With DFT-LDA, we obtain for a sheet of GeSSe (remark: doubtful) an E_vac − E_F of 6.0 eV. Calculations on MoSi (space group #198) with r2SCAN meta-GGA yield an electronic density of states near the Fermi level (within about 0.4 eV) of 0.609 states/eV per atom. Calculations on the (11-20) surface plane of HfZr (space group #187) (6.4 Å thick film) with GGA-PBEsol (remark: doubtful: it includes the strain energy of another functional's geometry) yield a γ_surf of 1.9 J/m^2. Calculations on VS2 (vanadium(IV) sulfide) (space group #166) with PBE+D3(BJ) yield a cell volume per atom of 16 Å³ per atom. Calculations on the (11-20) surface of Zr2CSn MAX phase (space group P63/mmc) (5.0 Å film) with r2SCAN meta-GGA yield an electronic density of states near the Fermi level (within about 0.2 eV) of 0.538 states/eV per atom. Calculations on the (11-20) surface plane of anti-CdCl2-type dicesium oxide (6.2 Å thick film) with r2SCAN meta-GGA yield a mean NN distance of 2.659 Å, a film thickness measured between the outermost atomic centers of 4.412 Å and a shortest nearest-neighbor distance of 2.577 Å. With PET-OMat-S (machine-learned potential), we obtain for Mg2Cd2Te3Se (space group C2) a G_VRH of 13.01 GPa, an isotropic Young's modulus in the Voigt–Reuss–Hill (VRH) scheme of 34.89 GPa, an ω_max(Γ) of the simulation cell of 262.5 1/cm, a mixing enthalpy with respect to I-42d MgCdTe2 and I-42d MgCdSe2 of 6.842 meV atom⁻¹, a VRH Poisson's ratio of 0.341 and a longitudinal wave velocity of the polycrystalline aggregate of 3.437 km s⁻¹. Calculations on a neutral phosphorus monovacancy (site 2 of 5) in Ga6P5As (space group #156) (36-atom cell, chemical potentials of the pure elements) with GGA-PBEsol (remark: doubtful) yield an energy of formation of 3.3 eV. With HSE06@PBE, we obtain for the (11-20) surface plane of CdZnSe2 (space group #156) (6.2 Å thick film) a theoretical energy band gap of 2.8 eV. When bulk CdZnSe2 (alloy, F-43m) is measured, the band gap is 2.1 eV (experimental value quoted from Adachi's 2009 compilation). With r2SCAN meta-GGA, we obtain for a tantalum dopant on a titanium site (8-fold site) in Ti7Nb3Si6 (space group #189) (14.3% Ta doping) an electronic density of states near the Fermi level (within about 0.4 eV) of 0.765 states/eV per atom. With MACE-MPA-0 (machine-learned potential), we obtain for CdZrO3 (space group R3c) a bulk modulus K of 159 GPa. Calculations on KTl2Bi3S6 (space group #12) with PBE0 yield a theoretical energy band gap of 2.1 eV. With r2SCAN meta-GGA, we obtain for Pb2STe (space group R-3m) (remark: doubtful: it includes the strain energy of another functional's geometry) a formation energy from the elements of -0.6 eV per atom. Calculations on substitutional copper in body-centered cubic gold (1 out of 32) with WC yield an electronic density of states near the Fermi level (within about 0.4 eV) of 0.279 states/eV per atom. With HSE06@PBE, we obtain for the (11-20) surface plane of MgCdSe2 (space group #156) (6.5 Å thick film) a VBM depth below vacuum of 6.6 eV. Calculations on the (100) surface plane of BaPtSi3 (space group #107) (8.8 Å thick film) with AM05 yield an E_vac − E_F of 3.4 eV. Calculations on the (001) surface plane of diamond cubic elemental silicon (H-terminated 17.8 Å slab) with HSEsol yield a VBM depth below vacuum of 5.3 eV. Calculations on the (010) surface plane of LiC (space group #71) (21.7 Å thick film) with r2SCAN meta-GGA yield a VBM depth below vacuum of 6.5 eV. With GGA-PBE, we obtain for Al substituting for Hg (site 2 of 3) in HgZnS2 (space group P3m1) (1 in 9) a theoretical energy of the lowest unoccupied state relative to the highest occupied state of 0.000 eV. Calculations on Cs4CdPb3Br12 (space group #229) with PET-OMat-S (machine-learned potential) yield a bulk modulus K of 20 GPa. Calculations on AlP3O9 (aluminium metaphosphate) (space group #9) with PBE+D3 yield a cell volume per atom of 12 Å³ per atom. In the lab, AlP3O9 (P21/c) shows a volume of 13.98 Å³/atom (296 K, diffraction). Calculations on a neutral ruthenium monovacancy in B2 SiRu (32 atoms per supercell) with GGA-PBE yield an electronic density of states near the Fermi level (within about 0.4 eV) of 0.212 states/eV per atom. With rev-vdW-DF2, we obtain for MnAs (manganese monoarsenide) (space group #62) a net magnetic moment μ of 0.8 Bohr magnetons per atom. When MnAs (phase not stated) is measured, the saturation moment per atom is 1.7 μB (extrapolated to 50 at.% As and 0 K). With GGA-PBEsol, we obtain for a neutral aluminum monovacancy (site 4 of 4) in InAl4Sb5 (space group #8) (30 atoms per supercell) a theoretical energy of the lowest unoccupied state relative to the highest occupied state of 0.000 eV. Calculations on Hf2GeSi3N8 (space group Pm) with GGA-PBEsol (remark: doubtful) yield a hole effective mass (harmonic mean over directions) of 1.924 m₀. Calculations on a neutral tungsten monovacancy in NbWS4 (space group #59) (24 atoms per supercell) with PBE+D3(BJ) yield an average displacement of first-nearest-neighbor atoms away from the defect site of 0.068 Å and a maximum atomic displacement in the host lattice of 0.122 Å. Calculations on a (010) film of CoPtSi2 (thickness t ≈ 12 Å (ordered-cell indices)) with GGA-PBEsol yield an E_vac − E_F of 4.8 eV. Calculations on a neutral carbon monovacancy in SiC (carborundum) (space group #119) ((001)-oriented, in-plane biaxial strain of +1%, supercell size 32 atoms) with GGA-PBE yield a theoretical largest spacing between adjacent energy levels near the Fermi level of 1.285 eV and a theoretical energy of the lowest unoccupied state relative to the highest occupied state of 0.000 eV. In experiments on undoped SiC (2H, P63mc), the band gap is 3.3 eV (indirect). Calculations on the (10-10) surface plane of hexagonal Pd2Ge (space group #189) (11.5 Å thick film) with DFT-LDA yield an E_vac − E_F of 5.0 eV. With PBE+D3(BJ), we obtain for a sheet of MoReS3Se (space group Pmn21) (2 layers) a cleavage energy E_cl of 0.6 J/m^2. Calculations on the (110) surface plane of face-centered cubic palladium (11.0 Å thick film) with MEAM (force field) yield a γ_surf of 1.7 J/m^2. Experiment gives Pd (fcc, Fm-3m) a mean surface energy of 2.1 J/m². With rev-vdW-DF2, we obtain for Ge6SiC (space group P3m1) an electronic density of states near the Fermi level (within about 0.4 eV) of 0.090 states/eV per atom.